compound, space group, system, method, remark, volume [Å³/atom], measured
Ca₂ZrTiN₄, "P4mm, #99", -, PET-MAD-S 1.6 (machine-learned potential), -, 15, -
In₂Al₆Sb₅As₃, "P3m1, #156", -, r2SCAN+rVV10, -, 28, -
Te₂Se, "R3m, #160", "(0001) biaxial strain, ε = -2.4%", r2SCAN+D3(BJ), -, 30, -
vacancy-ordered double perovskite Rb2SeBr6, Fm-3m, at 8 GPa, hybrid DFT (HSE06), -, 26, -
Sc₂GeTe, "P6₃/mmc, #194", -, DFT (PBEsol), -, 23, -
Sr₂Pt₄AgSb₃, "P4̄m2, #115", -, DFT (PBEsol), -, 22, -
Ta3Ti2W3, Immm, -, DFT (r2SCAN), -, 17, -
TaMo₁₅, "Pm3̄m, #221", -, DFT (r2SCAN), -, 16, -
SnGeSc₄Se₈, "R3m, #160", -, DFT (PBEsol), -, 26, -
YPt2B2C, I4/mmm, -2% uniaxial strain along [001], PET-OMat-S (machine-learned potential), -, 13, -
ZrIrCuAl, P4/nmm, -, DFT (PBEsol), -, 15, -
cobalt digermanide, "Cmce, #64", -, DFT (r2SCAN), -, 14, -
A15 Nb₃In, -, "(001) biaxial strain, ε = +2%", DFT (r2SCAN), -, 19, unstrained Nb3In (Pm-3n): volume = 18.64 Å³/atom (diffraction)
Fe4ZnGa3, R-3m, -1.6% uniaxial strain along [1-100], DFT (PBEsol), -, 12, -
lead orthogermanate, "I4/mmm, #139", P = 16 GPa, DFT (PBEsol), -, 12, -
Ba4SiF4, C2/m, -, PET-MAD-S 1.6 (machine-learned potential), -, 29, -
B20 manganese monogermanide, -, -, PET-OMat-S (machine-learned potential), -, 14, -
La₂PdAuO₆, "R3̄, #148", -, SevenNet-l3i5 (machine-learned potential), -, 14, -
Hf₄GaSe₈, "F4̄3m, #216", -, DFT (PBEsol), -, 23, -
zirconium disulfide, "P6₃mc, #186", "(0001) biaxial strain, ε = -1%", rev-vdW-DF2, -, 22, -
Zr₈FeCoZn₂, "I4/mmm, #139", -, DFT (PBEsol), -, 19, -
Nb₇Ni, "R3̄m, #166", -, DFT (PBEsol), -, 17, -
Hg₄ZnSeTe₄, "I4̄m2, #119", -, vdW-DF2, -, 38, -
NiRh₂Ge₃, "P3̄m1, #164", -, DFT (r2SCAN), -, 14, -
Sc₄PdCu₂Ga, "R3̄m, #166", "(112̄0) biaxial strain, ε = -0.5%", PET-OMAD-S (machine-learned potential), -, 17, -
AgLiIn2Te4, Aem2, -, DFT (PBEsol), -, 33, -
NbMoB₂, "Amm2, #38", -, mBEEF, -, 11, -
In₃Se₄, "R3̄m, #166", P = 1 GPa, r2SCAN+D3(BJ), -, 25, -
NbCo₆Ni₅, "Cmmm, #65", -, HISS, doubtful: the cell isn't fully relaxed, 13, -
PtAg₃, "Pm3̄m, #221", -, PET-OMAD-S (machine-learned potential), -, 16, -
POF, P21, +3.6% uniaxial strain along [001], PET-MAD-S 1.6+D3(BJ) (machine-learned potential), -, 15, -
bismuth selenobromide, "P3m1, #156", -, PET-OMat-S+D3(BJ) (machine-learned potential), -, 31, -